Computed values

orthorhombic Sr4GaSi3 in Amm2, #38 (spin-orbit: if heavy) was studied in linear response in r2SCAN, where its electron-phonon mass enhancement parameter λ equals 0.17.
tetragonal dihafnium silicide (Hf2Si) in I4/mcm, #140 was studied in linear response in r2SCAN, where its electron-phonon mass enhancement parameter λ equals 0.25.
Within linear response in r2SCAN, La2Rh in Pnma (spin-orbit: if heavy) is found to have an electron-phonon mass enhancement parameter λ of 0.74.
Within linear response in r2SCAN, monoclinic Ag4Ga in P21/m, #11 (spin-orbit: if heavy) is found to have an electron-phonon mass enhancement parameter λ of 0.39.
antiperovskite Sm3InN was studied in linear response in r2SCAN, where its electron-phonon mass enhancement parameter λ equals 0.25.
tetragonal Cu5Ag in P4/mmm, #123 was studied in linear response in r2SCAN, where its electron-phonon mass enhancement parameter λ equals 0.15.
Within linear response in r2SCAN, Ti2GaN in P63/mmc is found to have an electron-phonon mass enhancement parameter λ of 0.30.
Sc8InS4 in I4/m was studied in linear response in r2SCAN, where its electron-phonon mass enhancement parameter λ equals 0.17.
orthorhombic Sc4P3Se in Cmmm, #65 was studied in linear response in r2SCAN, where its electron-phonon mass enhancement parameter λ equals 0.18.
orthorhombic La2Pt3Si in Pmm2, #25 was studied in linear response in PBEsol, where its electron-phonon mass enhancement parameter λ equals 0.62.
hexagonal ScNbGaC in P-6m2, #187 was studied in linear response in PBEsol, where its electron-phonon mass enhancement parameter λ equals 0.30.
orthorhombic AgSe2 in Pnnm, #58 was studied in linear response in r2SCAN, where its electron-phonon mass enhancement parameter λ equals 0.55.
monoclinic Dy2BC in C2/m, #12 was studied in linear response in r2SCAN, where its electron-phonon mass enhancement parameter λ equals 0.37.
Within linear response in r2SCAN, orthorhombic La2Pt4Ga3 in Cmce, #64 is found to have an electron-phonon mass enhancement parameter λ of 1.13.
orthorhombic copper disulfide (CuS2) in Pnnm, #58 was studied in linear response in r2SCAN, where its electron-phonon mass enhancement parameter λ equals 0.42. Experiment gives CuS2 (Pa-3) an electron–phonon coupling constant of 0.47 (by McMillan's formula, from Tc and the Debye temperature).
rhombohedral dibarium nitride (Ba2N) in R-3m, #166 was studied in linear response in r2SCAN, where its electron-phonon mass enhancement parameter λ equals 0.407.
tetragonal Hf3Os in I-42m, #121 was studied in linear response in PBEsol, where its electron-phonon mass enhancement parameter λ equals 1.21.
Within linear response in PBEsol, Y2NiGaGe5 in Amm2 is found to have an electron-phonon mass enhancement parameter λ of 0.50.